{"compound": "C12H12Br4CuN2", "space_group": "P-1, triclinic", "method": "HSE06+D3(BJ)", "volume [Å3/atom]": 12.1, "expt.": "volume 12.62 Å³/atom (120 K, diffraction)"}
{"compound": "CaNiSi2", "space_group": "Cmmm, orthorhombic", "method": "r²SCAN", "volume [Å3/atom]": 16.7}
{"compound": "NaPbSeF", "space_group": "P4/nmm, tetragonal", "method": "r²SCAN", "volume [Å3/atom]": 21.5}
{"compound": "alpha-TeO2", "space_group": "P4_12_12, tetragonal", "method": "WC", "volume [Å3/atom]": 14.4, "expt.": "volume 14.70 Å³/atom (diffraction)"}
{"compound": "Sn3HgS4", "space_group": "P-43m, cubic", "method": "PET-OMAD-S (machine-learned potential)", "volume [Å3/atom]": 31.0}
{"compound": "NbCo3Si5", "space_group": "I-4m2, tetragonal", "method": "r²SCAN", "volume [Å3/atom]": 13.4}
{"compound": "Ba3GeAlSn2", "space_group": "Imm2, orthorhombic", "system": "-4.5% [100] uniaxial strain", "method": "PET-OMat-S (machine-learned potential)", "volume [Å3/atom]": 34.8}
{"compound": "C9H6FeO8", "space_group": "P-1, triclinic", "system": "at a pressure of 0.5 GPa", "method": "PET-MAD-S 1.6+D3(BJ) (machine-learned potential)", "volume [Å3/atom]": 11.0, "expt.": "C9H6FeO8 (P-1) at ambient pressure: volume 11.81 Å³/atom (100 K, diffraction)"}
{"compound": "Ti3MoCu3", "space_group": "R3m, rhombohedral", "method": "EAM (force field)", "volume [Å3/atom]": 15.5}
{"compound": "ordered CsZnSb0.5P0.5", "space_group": "P-6m2, hexagonal", "method": "PBEsol", "volume [Å3/atom]": 31.6}
{"compound": "VCu5", "space_group": "Cmmm", "method": "N12", "volume [Å3/atom]": 12.1}
{"compound": "Ti2BiAs", "space_group": "R-3m, rhombohedral", "method": "r²SCAN", "volume [Å3/atom]": 20.2}
{"compound": "HfSnS2Se2", "space_group": "P-3m1, trigonal", "method": "r2SCAN+rVV10", "volume [Å3/atom]": 24.0}
{"compound": "Sc3Pt2Ga", "space_group": "Immm, orthorhombic", "system": "under biaxial strain of -0.5% in the (010) plane", "method": "SevenNet-0 (machine-learned potential)", "volume [Å3/atom]": 19.1}
{"compound": "PbZnSe2", "space_group": "P4/mmm, tetragonal", "method": "r²SCAN", "volume [Å3/atom]": 22.9}
{"compound": "cubic BaTiO3", "space_group": "Pm-3m", "system": "-0.8% biaxial strain in the (001) plane", "method": "PBEsol", "volume [Å3/atom]": 12.5, "expt.": "unstrained BaTiO3 (Pm-3m): volume 12.86 Å³/atom (diffraction)"}
{"compound": "Sc2Rh4PbAl", "space_group": "P4/mmm, tetragonal", "method": "HSEsol", "volume [Å3/atom]": 15.4}
{"compound": "Rb2LaReN4", "space_group": "I-4, tetragonal", "system": "at a pressure of 0.5 GPa", "method": "MS-B86bl", "volume [Å3/atom]": 22.4}
{"compound": "Re3SnS4Te4", "space_group": "R3m, rhombohedral", "method": "MACE-MPA-0 (machine-learned potential)", "volume [Å3/atom]": 25.2}
{"compound": "ZrCrN2", "space_group": "P-6, hexagonal", "method": "r²SCAN", "volume [Å3/atom]": 10.8}
{"compound": "LaNiSi", "space_group": "I4_1md, tetragonal", "method": "PBEsol", "volume [Å3/atom]": 19.7}
{"compound": "beta-Al2TiO5", "system": "under biaxial strain of +2.4% in the (001) plane", "method": "PBEsol", "volume [Å3/atom]": 10.5}
{"compound": "NiGe", "space_group": "C2/m, monoclinic", "method": "PET-OMat-S (machine-learned potential)", "volume [Å3/atom]": 13.8, "expt.": "NiGe (Pnma): volume 13.40 Å³/atom (diffraction)"}
{"compound": "ScIr2Cd", "space_group": "Fm-3m, cubic", "method": "LDA", "volume [Å3/atom]": 15.7}
{"compound": "ScHfNi4Si2", "space_group": "Amm2, orthorhombic", "method": "SevenNet-0 (machine-learned potential)", "volume [Å3/atom]": 13.8}
{"compound": "YB6", "space_group": "Pm-3m, cubic", "method": "SevenNet-l3i5 (machine-learned potential)", "volume [Å3/atom]": 9.9}
{"compound": "ordered In0.5Al1.5NAs", "space_group": "Cm, monoclinic", "system": "at a pressure of 6 GPa", "method": "r²SCAN", "volume [Å3/atom]": 16.1}
{"compound": "Cr2GaN", "space_group": "P6_3/mmc, hexagonal", "method": "MACE-MPA-0 (machine-learned potential)", "volume [Å3/atom]": 11.0}
{"compound": "Ca4As2HBr", "space_group": "R-3m, rhombohedral", "system": "20% unlike-species pairs, R-3m ordering", "method": "r²SCAN", "volume [Å3/atom]": 26.2}
{"compound": "NbCo", "space_group": "P2/m, monoclinic", "method": "MACE-MPA-0 (machine-learned potential)", "volume [Å3/atom]": 14.3}
{"compound": "Ag2CuSiSe4", "space_group": "I-42m, tetragonal", "method": "PBEsol", "volume [Å3/atom]": 22.7}
{"compound": "Ta2AuAl", "space_group": "I4/mmm, tetragonal", "method": "vdW-DF3-opt1", "volume [Å3/atom]": 16.6}